Calculated properties

Calculations on CaTa2O6 in Pnma with HSE06, corrected for spin-orbit coupling yield an E_form of -3.12 eV atom⁻¹.
With PET-OMATPES (a learned potential that was trained on r2SCAN), at its own relaxed structure and not DFT's, we obtain for CuF (cuprous fluoride) in F-43m, no. 216 an E_form of -0.94 eV atom⁻¹.
Calculations on L12 FeNi3 with RPBE yield an E_form of -0.10 eV atom⁻¹.
With HSE06, corrected for spin-orbit coupling, we obtain for Ag2MoI4O14 in C2/c, no. 15 an E_form of -0.48 eV atom⁻¹.
In experiments on ScPt3 (Pm-3m), the formation enthalpy is -380 kJ/mol, or -0.98 eV/atom. Calculations on L12 ScPt3 in Pm-3m, no. 221 with HSE06 yield an E_form of -1.19 eV atom⁻¹.
Experiment gives WO2 (P21/c) a formation enthalpy of -570 kJ/mol (298 K). With r²SCAN, we obtain for monoclinic tungsten dioxide in P21/c, no. 14 an E_form of -2.10 eV atom⁻¹.
With optB88-vdW, we obtain for Cd2SnO4 in Pbam an E_form of -1.52 eV atom⁻¹.
Experiment gives CrB2 (P6/mmm) a formation enthalpy of -130 kJ/mol (298 K). Calculations on AlB2-type chromium diboride in P6/mmm, no. 191 with optB88-vdW yield an E_form of -0.32 eV atom⁻¹.
Experimentally, CuF2 (P21/c) has a formation enthalpy of -549.2 kJ/mol (298 K). With HSE06+D3, we obtain for monoclinic cupric fluoride in P21/c, no. 14 an E_form of -1.77 eV atom⁻¹.
Experimentally, Fe2P (P-62m) has a formation enthalpy of -160.2 kJ/mol, or -0.5535 eV/atom (298 K). With r2SCAN+D3, we obtain for Fe2P in P-62m an E_form of -0.36 eV atom⁻¹.
In experiments on NaSb (P21/c), the formation enthalpy is -66.2 kJ/mol (at 298 K). Calculations on NaSb in P21/c, no. 14 with AM05 yield an E_form of -0.30 eV atom⁻¹.
Calculations on DyVO4 in I41/amd with PBEsol yield an E_form of -3.10 eV atom⁻¹.